When strontium hafnium sulfide (Pm-3m, no. 221) is calculated with PBE, the average volume per atom is 25 Å3/atom.

We ran SevenNet-l3i5+D3(BJ) (machine-learned potential) on Sn2BrI3 (P3m1, no. 156) and found that its average volume per atom is 39 Å3/atom.

When Ti2Nb2Co5Ni (P4/mmm) (-0.75% uniaxial strain along [110]) is calculated with SevenNet-0 (machine-learned potential), the average volume per atom is 13 Å3/atom.

We ran SevenNet-l3i5 (machine-learned potential) on Hf2Au3In3 (Amm2, no. 38) and found that its average volume per atom is 20 Å3/atom.

When Cd3MgZn2O6 (P31m, no. 157) (+0.5% uniaxial strain along [11-20]) is calculated with PBEsol, the average volume per atom is 14 Å3/atom.

When rutile germanium(IV) oxide is calculated with PBE, the average volume per atom is 10 Å3/atom. When it is measured, the volume is 9.22 Å³/atom (diffraction).

When Ba3HfZr2O9 (Cmmm, no. 65) (+3% biaxial strain in the (001) plane) is calculated with PBEsol, the average volume per atom is 15 Å3/atom.

When LiNO3 (R3m) is calculated with rVV10, the average volume per atom is 11 Å3/atom.

We ran PBE on GaBP2 (P3m1) (-1% uniaxial strain along [0001]) and found that its average volume per atom is 16 Å3/atom.

We ran PBE on Al2CS (R3m, no. 160) (+1% uniaxial strain along [1-100]) and found that its average volume per atom is 16 Å3/atom.

When ScAg2 (I4/mmm, no. 139) is calculated with PBEsol, the average volume per atom is 18 Å3/atom.

We ran PBEsol on CdIn2GeO6 (P-6m2, no. 187) (at 7.5 GPa) and found that its average volume per atom is 12 Å3/atom.

When sodium nickel dioxide (Cmcm, no. 63) (spins alternating (001) planes) is calculated with PBEsol, the average volume per atom is 10 Å3/atom. Measurements on NaNiO2 (C2/m) find a volume of 9.98 Å³/atom (diffraction).

When simple cubic elemental tin is calculated with LDA, the average volume per atom is 27 Å3/atom. When Sn (I41/amd) is measured, the volume is 27.05 Å³/atom (diffraction).

We ran r2SCAN on Heusler Rh2CuSn (Fm-3m) (+2.4% biaxial strain in the (001) plane) and found that its average volume per atom is 15 Å3/atom. In the lab, unstrained Rh2CuSn (Fm-3m) shows a volume of 14.51 Å³/atom (diffraction).

We ran PBE+D3(BJ) on AlBN2 (Amm2) (at 6 GPa) and found that its average volume per atom is 10 Å3/atom.